Calculated properties

Crystal & Symmetry & measured & Functional & Cell volume per atom [Å³ per atom] \\
\hline
Fe$_{2}$LiO$_{3}$ & P2 & - & r²SCAN+U+rVV10 & 9 \\
half-Heusler ErAuSn & F-43m & volume 24.02 Å³/atom (diffraction) & r²SCAN+rVV10 & 24 \\
MnF$_{2}$ & P$\bar{3}$m1 & MnF2 (P42/mnm): volume 13.10 Å³/atom (diffraction) & r²SCAN+U & 14 \\
In$_{2}$CuPd$_{2}$Tb & P$\bar{3}$m1 & - & DFT-PBE & 19 \\